| Compound | Symmetry | System | Theory | Result | measured |
|---|---|---|---|---|---|
| ordered Na0.5Li0.5BeSb | P-3m1 | - | GGA-PBEsol | lowest optical phonon at the zone centre (negative if imaginary) 53.69 cm⁻¹ | - |
| LaGaSe2 | P21 | at 1 GPa | r²SCAN | lowest optical phonon at the zone centre (negative if imaginary) 25.85 cm⁻¹ | - |
| RuPtO4 | Cmmm | -2.4% biaxial strain in the (001) plane | SevenNet-0 (machine-learned potential) | lowest optical phonon at the zone centre (negative if imaginary) 106.6 cm⁻¹ | - |
| orthorhombic perovskite KNbO3 | - | +2.4% biaxial strain in the (001) plane | r²SCAN | lowest optical phonon at the zone centre (negative if imaginary) -228.7 cm⁻¹; mean electronic relative permittivity 4.894; long-wavelength refractive index (mean over directions) 2.212 | unstrained KNbO3 (Amm2): electronic permittivity 4.69, refractive index 2.3 |
| ordered Mg0.25Zn0.75Se0.75Te0.25 | Amm2 | +1.5% biaxial strain in the (001) plane | r²SCAN | lowest optical phonon at the zone centre (negative if imaginary) 51.45 cm⁻¹; mean electronic relative permittivity 6.172; long-wavelength refractive index (mean over directions) 2.484 | - |
| Ti3AuRh2 | P4/mmm | - | PET-OMat-S (machine-learned potential) | lowest optical phonon at the zone centre (negative if imaginary) 60.73 cm⁻¹ | - |
| AgCu2SbTe4 | I-42m | - | PET-OMat-S (machine-learned potential) | lowest optical phonon at the zone centre (negative if imaginary) 39.48 cm⁻¹ | - |
| WRu2Ni | P4/mmm | -1% uniaxial strain along [001] | MACE-MPA-0 (machine-learned potential) | lowest optical phonon at the zone centre (negative if imaginary) 118.3 cm⁻¹ | - |
| Nb3WSn2 | Amm2 | - | HSE | lowest optical phonon at the zone centre (negative if imaginary) 102.2 cm⁻¹ | - |
| BaRuNiGe2 | I-4m2 | - | GGA-PBEsol | lowest optical phonon at the zone centre (negative if imaginary) 99.59 cm⁻¹; resistivity from phonons at 300 K (in the basal plane) 37.63 μΩ cm; resistivity from phonons at 300 K (along c) 18.80 μΩ cm; electron-phonon coupling constant λ 0.222; electrons' mean free path at 300 K 9.806 nm | - |
| orthorhombic KCN | Pmmn | - | r²SCAN | lowest optical phonon at the zone centre (negative if imaginary) 57.34 cm⁻¹; mean electronic relative permittivity 2.026; long-wavelength refractive index (mean over directions) 1.423 | KCN (cubic, Fm-3m): refractive index 1.41 (at 589 nm) |
| SnSi5 | I-4m2 | - | r²SCAN | lowest optical phonon at the zone centre (negative if imaginary) 93.12 cm⁻¹; mean lattice thermal conductivity at 300 K 49.02 W/(m K); lattice thermal conductivity across the c axis at 300 K 57.75 W/(m K); mean lattice thermal conductivity at 300 K with a single isotope of each element 53.67 W/(m K) | - |
| Na3HgF6 | R3 | - | PET-MAD-S 1.6 (machine-learned potential) | lowest optical phonon at the zone centre (negative if imaginary) 106.7 cm⁻¹ | - |
| N2S3O2 | C2/c | at 2 GPa | PET-OMat-S+D3(BJ) (machine-learned potential) | lowest optical phonon at the zone centre (negative if imaginary) 50.59 cm⁻¹ | - |
| ZrSeTe | P-3m1 | - | DFT-LDA | lowest optical phonon at the zone centre (negative if imaginary) 26.05 cm⁻¹ | - |
| Ti4IrCu3 | P4mm | - | MACE-MPA-0 (machine-learned potential) | lowest optical phonon at the zone centre (negative if imaginary) 37.66 cm⁻¹ | - |
| chalcopyrite CuInS2 | I-42d | - | GGA-PBEsol | lowest optical phonon at the zone centre (negative if imaginary) 72.39 cm⁻¹; mean lattice thermal conductivity at 300 K 11.65 W/(m K); lattice thermal conductivity across the c axis at 300 K 11.58 W/(m K); lattice thermal conductivity along the c axis at 300 K 11.81 W/(m K); mean lattice thermal conductivity at 300 K with a single isotope of each element 11.72 W/(m K) | thermal conductivity 0.037 W/(cm K) (chalcopyrite) |
| SnSiC | P-3m1 | +1.5% uniaxial strain along [1-100] | r²SCAN | lowest optical phonon at the zone centre (negative if imaginary) 75.89 cm⁻¹ | - |
| scheelite-type CaMoO4 | I41/a | +2% biaxial strain in the (001) plane, other dimensions held | r²SCAN | lowest optical phonon at the zone centre (negative if imaginary) 118.2 cm⁻¹; mean electronic relative permittivity 3.643; long-wavelength refractive index (mean over directions) 1.909; birefringence (extraordinary less ordinary index) -0.001 | unstrained CaMoO4 (powellite, I41/a): refractive index 2, size of the birefringence 0.011 (at 589 nm) |
| fluorite-type PtGa2 | - | +2% uniaxial strain along [001], other dimensions held | r²SCAN | lowest optical phonon at the zone centre (negative if imaginary) 155.3 cm⁻¹; resistivity from phonons at 300 K (in the basal plane) 11.65 μΩ cm; resistivity from phonons at 300 K (along c) 10.91 μΩ cm; electron-phonon coupling constant λ 0.703; electrons' mean free path at 300 K 7.737 nm | unstrained PtGa2 (Fm-3m): resistivity 19.05 μΩ cm (single crystal, 293 K, four-probe) |
| Mo3Mn | Cmmm | - | r²SCAN | lowest optical phonon at the zone centre (negative if imaginary) 112.2 cm⁻¹ | - |
| Rh2In2Sn | P-3m1 | -3% biaxial strain in the (0001) plane | HSEsol | lowest optical phonon at the zone centre (negative if imaginary) 132.9 cm⁻¹ | - |
| Ta2Al | I4/mmm | - | rev-vdW-DF2 | lowest optical phonon at the zone centre (negative if imaginary) 144.1 cm⁻¹ | - |
| RbGeSbBr6 | P312 | +2% uniaxial strain along [0001], other dimensions held | GGA-PBEsol | lowest optical phonon at the zone centre (negative if imaginary) 13.45 cm⁻¹; mean electronic relative permittivity 4.000; long-wavelength refractive index (mean over directions) 2.000 | - |
| SrHN | I4mm | - | GGA-PBEsol | lowest optical phonon at the zone centre (negative if imaginary) 211.2 cm⁻¹; mean electronic relative permittivity 4.709; long-wavelength refractive index (mean over directions) 2.170; birefringence (extraordinary less ordinary index) -0.098 | - |
| GeSb2S2Te2 | R3m | - | rVV10 | lowest optical phonon at the zone centre (negative if imaginary) 27.05 cm⁻¹ | - |
| TaCoSi | F-43m | - | HSE | lowest optical phonon at the zone centre (negative if imaginary) 270.0 cm⁻¹ | - |
| HfPtCu2 | P4/mmm | - | HSE | lowest optical phonon at the zone centre (negative if imaginary) 68.83 cm⁻¹ | - |
| Zr2Ru | P-3m1 | on the lattice of Ta2Ru | PET-MAD-S 1.6 (machine-learned potential) | lowest optical phonon at the zone centre (negative if imaginary) 130.7 cm⁻¹ | - |
| TaVPt6 | Cmmm | - | r²SCAN | lowest optical phonon at the zone centre (negative if imaginary) 58.44 cm⁻¹ | - |
| CsI | P6_3/mmc | - | GGA-PBEsol | lowest optical phonon at the zone centre (negative if imaginary) 39.93 cm⁻¹ | - |
| CdTi5 | P-6m2 | at 10 GPa | GGA-PBEsol | lowest optical phonon at the zone centre (negative if imaginary) 46.50 cm⁻¹ | - |